Calculations on Cs2ZrSe3 (space group Cmcm) with r²SCAN+rVV10 yield a modulus of elasticity in shear of 9.6 GPa, a Young's modulus E of 25.4 GPa, a Poisson's ratio (μ) of 0.32, a theoretical density of 4.47 g/cm3, a bulk modulus B of 22.6 GPa and an elastic anisotropy index Aᵁ of 1.5.
Calculations on Ti6AuGa5 (space group Immm) with r2SCAN yield a modulus of elasticity in shear of 72.5 GPa, a Young's modulus E of 182 GPa, a Poisson's ratio (μ) of 0.26, a theoretical density of 7.33 g/cm3, a bulk modulus B of 126 GPa and an elastic anisotropy index Aᵁ of 0.66.
With r2SCAN, we obtain for Y2ScHfAs4 (space group P2/m) a modulus of elasticity in shear of 65.9 GPa, a Young's modulus E of 161 GPa, a Poisson's ratio (μ) of 0.22, a theoretical density of 6.57 g/cm3, a bulk modulus B of 96.7 GPa and an elastic anisotropy index Aᵁ of 0.54.
Calculations on Bi3Mn2Sb3O14 (space group R-3m) with r²SCAN+U yield a modulus of elasticity in shear of 80.7 GPa, a Young's modulus E of 208 GPa, a Poisson's ratio (μ) of 0.29, a theoretical density of 7.68 g/cm3, a bulk modulus B of 167 GPa and an elastic anisotropy index Aᵁ of 0.06.
With r2SCAN, we obtain for LaRhAuAl2 (space group P4/nmm) a modulus of elasticity in shear of 46.6 GPa, a Young's modulus E of 122 GPa, a Poisson's ratio (μ) of 0.31, a theoretical density of 8.28 g/cm3, a bulk modulus B of 109 GPa and an elastic anisotropy index Aᵁ of 0.11.
Calculations on Ba2SnTe5 (space group Pnma) with r²SCAN+rVV10 yield a modulus of elasticity in shear of 18.5 GPa, a Young's modulus E of 46.2 GPa, a Poisson's ratio (μ) of 0.25, a theoretical density of 5.85 g/cm3, a bulk modulus B of 29.9 GPa and an elastic anisotropy index Aᵁ of 0.23. Experimentally, Ba2SnTe5 (orthorhombic) has a density of 5.953 g/cm³ (single crystal, calculated from lattice parameters, X-ray).
Calculations on Sc5InGa2 (space group I4/mcm) with r2SCAN yield a modulus of elasticity in shear of 49.5 GPa, a Young's modulus E of 121 GPa, a Poisson's ratio (μ) of 0.22, a theoretical density of 4.54 g/cm3, a bulk modulus B of 72.0 GPa and an elastic anisotropy index Aᵁ of 0.60.
With r2SCAN, we obtain for SrPdAuAl2 (space group P4/nmm) a modulus of elasticity in shear of 28.6 GPa, a Young's modulus E of 77.0 GPa, a Poisson's ratio (μ) of 0.35, a theoretical density of 7.17 g/cm3, a bulk modulus B of 83.7 GPa and an elastic anisotropy index Aᵁ of 0.51.
Calculations on strontium pernitride (SrN2) (space group I4/mmm) with r2SCAN yield a modulus of elasticity in shear of 38.0 GPa, a Young's modulus E of 97.6 GPa, a Poisson's ratio (μ) of 0.28, a theoretical density of 4.15 g/cm3, a bulk modulus B of 72.5 GPa and an elastic anisotropy index Aᵁ of 3.3. Experimentally, SrN2 (I4/mmm) has a bulk modulus of 78 GPa (298 K, synchrotron powder XRD in a diamond-anvil cell).
With r2SCAN, we obtain for LaYAuSi3 (space group Fmmm) a modulus of elasticity in shear of 64.5 GPa, a Young's modulus E of 160 GPa, a Poisson's ratio (μ) of 0.24, a theoretical density of 6.65 g/cm3, a bulk modulus B of 99.6 GPa and an elastic anisotropy index Aᵁ of 0.20.
With r2SCAN, we obtain for NiAu7 (space group Fm-3m) a modulus of elasticity in shear of 24.4 GPa, a Young's modulus E of 69.8 GPa, a Poisson's ratio (μ) of 0.43, a theoretical density of 17.8 g/cm3, a bulk modulus B of 159 GPa and an elastic anisotropy index Aᵁ of 0.79.
Calculations on Cs2Pd3S4 (space group Fmmm) with r²SCAN+rVV10 yield a modulus of elasticity in shear of 13.4 GPa, a Young's modulus E of 34.9 GPa, a Poisson's ratio (μ) of 0.30, a theoretical density of 5.08 g/cm3, a bulk modulus B of 26.0 GPa and an elastic anisotropy index Aᵁ of 0.86. Measurements on Cs2Pd3S4 (C2/m) find a density of 4.93 g/cm³ (pycnometry).
With r2SCAN, we obtain for face-centered cubic metallic lithium a modulus of elasticity in shear of 4.8 GPa, a Young's modulus E of 12.7 GPa, a Poisson's ratio (μ) of 0.34, a theoretical density of 0.55 g/cm3, a bulk modulus B of 13.0 GPa and an elastic anisotropy index Aᵁ of 3.6. Experimentally, it has a density of 0.5445 g/cm³ (ccp, 78 K). Experimentally, Li (Im-3m) has a shear modulus of 2.83 GPa (acoustic pulse-echo). Experimentally, Li (bcc, Im-3m) has a Poisson's ratio of 0.36 (polycrystal, derived from measured elastic moduli). Experimentally, Li (phase not stated) has a Young's modulus of 11.47 GPa (83 K) and a bulk modulus of 12 GPa (195 K, cubic, from single-crystal elastic constants).
With r2SCAN, we obtain for La2PdZnAs2O2 (space group P-4m2) a modulus of elasticity in shear of 33.3 GPa, a Young's modulus E of 87.9 GPa, a Poisson's ratio (μ) of 0.32, a theoretical density of 6.97 g/cm3, a bulk modulus B of 79.6 GPa and an elastic anisotropy index Aᵁ of 0.97.
Calculations on YScMg4Zn2 (space group P-4m2) with r2SCAN yield a modulus of elasticity in shear of 34.9 GPa, a Young's modulus E of 86.1 GPa, a Poisson's ratio (μ) of 0.23, a theoretical density of 3.64 g/cm3, a bulk modulus B of 53.8 GPa and an elastic anisotropy index Aᵁ of 1.1.
Calculations on La4YMg3 (space group P4/mmm) with r2SCAN yield a modulus of elasticity in shear of 20.6 GPa, a Young's modulus E of 51.2 GPa, a Poisson's ratio (μ) of 0.24, a theoretical density of 4.54 g/cm3, a bulk modulus B of 33.2 GPa and an elastic anisotropy index Aᵁ of 2.2.
With r2SCAN, we obtain for YScSe3 (space group Cmcm) a modulus of elasticity in shear of 31.0 GPa, a Young's modulus E of 81.6 GPa, a Poisson's ratio (μ) of 0.32, a theoretical density of 5.20 g/cm3, a bulk modulus B of 74.6 GPa and an elastic anisotropy index Aᵁ of 2.0.
Calculations on Sr2Ag3Zn2 (space group C2/m) with r2SCAN yield a modulus of elasticity in shear of 19.6 GPa, a Young's modulus E of 51.5 GPa, a Poisson's ratio (μ) of 0.31, a theoretical density of 6.32 g/cm3, a bulk modulus B of 44.7 GPa and an elastic anisotropy index Aᵁ of 0.55.
Calculations on LaRh2GaP (space group P4/nmm) with r2SCAN yield a modulus of elasticity in shear of 48.4 GPa, a Young's modulus E of 131 GPa, a Poisson's ratio (μ) of 0.35, a theoretical density of 8.40 g/cm3, a bulk modulus B of 148 GPa and an elastic anisotropy index Aᵁ of 0.48.
With r2SCAN, we obtain for CeScSi-type GdTiGe a modulus of elasticity in shear of 57.0 GPa, a Young's modulus E of 141 GPa, a Poisson's ratio (μ) of 0.23, a theoretical density of 7.15 g/cm3, a bulk modulus B of 88.1 GPa and an elastic anisotropy index Aᵁ of 0.46.
Calculations on MnCr3(PO4)6 (space group P1) with r²SCAN+U yield a modulus of elasticity in shear of 48.8 GPa, a Young's modulus E of 118 GPa, a Poisson's ratio (μ) of 0.20, a theoretical density of 3.15 g/cm3, a bulk modulus B of 65.9 GPa and an elastic anisotropy index Aᵁ of 0.46.
Calculations on La4In2O (space group I4/mmm) with r2SCAN yield a modulus of elasticity in shear of 26.4 GPa, a Young's modulus E of 68.4 GPa, a Poisson's ratio (μ) of 0.30, a theoretical density of 6.27 g/cm3, a bulk modulus B of 55.3 GPa and an elastic anisotropy index Aᵁ of 0.54.
Calculations on Sn4SbP2 (space group R-3m) with r²SCAN+rVV10 yield a modulus of elasticity in shear of 33.9 GPa, a Young's modulus E of 84.6 GPa, a Poisson's ratio (μ) of 0.25, a theoretical density of 6.27 g/cm3, a bulk modulus B of 55.8 GPa and an elastic anisotropy index Aᵁ of 0.38.
Calculations on Ca3Ga5 (space group Cmcm) with r2SCAN yield a modulus of elasticity in shear of 39.8 GPa, a Young's modulus E of 95.4 GPa, a Poisson's ratio (μ) of 0.20, a theoretical density of 4.40 g/cm3, a bulk modulus B of 52.8 GPa and an elastic anisotropy index Aᵁ of 0.08.
Calculations on Sc2NiPt3 (space group Cmmm) with r2SCAN yield a modulus of elasticity in shear of 77.4 GPa, a Young's modulus E of 203 GPa, a Poisson's ratio (μ) of 0.31, a theoretical density of 13.1 g/cm3, a bulk modulus B of 179 GPa and an elastic anisotropy index Aᵁ of 0.28.
With r2SCAN, we obtain for Ti3Ru2Au (space group P4/mmm) a modulus of elasticity in shear of 72.6 GPa, a Young's modulus E of 194 GPa, a Poisson's ratio (μ) of 0.33, a theoretical density of 9.81 g/cm3, a bulk modulus B of 194 GPa and an elastic anisotropy index Aᵁ of 0.56.
Calculations on PdZn2In (space group P63/mmc) with r2SCAN yield a modulus of elasticity in shear of 22.8 GPa, a Young's modulus E of 63.7 GPa, a Poisson's ratio (μ) of 0.40, a theoretical density of 8.47 g/cm3, a bulk modulus B of 101 GPa and an elastic anisotropy index Aᵁ of 2.5.
With r2SCAN, we obtain for Sc2Ti3Zn2 (space group R3m) a modulus of elasticity in shear of 43.5 GPa, a Young's modulus E of 112 GPa, a Poisson's ratio (μ) of 0.29, a theoretical density of 4.81 g/cm3, a bulk modulus B of 90.4 GPa and an elastic anisotropy index Aᵁ of 1.5.
With r2SCAN, we obtain for Mg2InPN4 (space group Pmn21) a modulus of elasticity in shear of 83.8 GPa, a Young's modulus E of 213 GPa, a Poisson's ratio (μ) of 0.27, a theoretical density of 4.37 g/cm3, a bulk modulus B of 157 GPa and an elastic anisotropy index Aᵁ of 0.06.
With r2SCAN, we obtain for CaPdAgSn (space group F-43m) a modulus of elasticity in shear of 20.0 GPa, a Young's modulus E of 55.4 GPa, a Poisson's ratio (μ) of 0.38, a theoretical density of 7.68 g/cm3, a bulk modulus B of 78.2 GPa and an elastic anisotropy index Aᵁ of 0.14.
Calculations on KSr2Cd2Sb3 (space group Pnma) with r²SCAN+rVV10 yield a modulus of elasticity in shear of 24.1 GPa, a Young's modulus E of 59.0 GPa, a Poisson's ratio (μ) of 0.22, a theoretical density of 5.31 g/cm3, a bulk modulus B of 35.2 GPa and an elastic anisotropy index Aᵁ of 0.17.
With r2SCAN, we obtain for La2AlSn (space group Amm2) a modulus of elasticity in shear of 33.9 GPa, a Young's modulus E of 84.5 GPa, a Poisson's ratio (μ) of 0.25, a theoretical density of 5.65 g/cm3, a bulk modulus B of 55.2 GPa and an elastic anisotropy index Aᵁ of 0.58.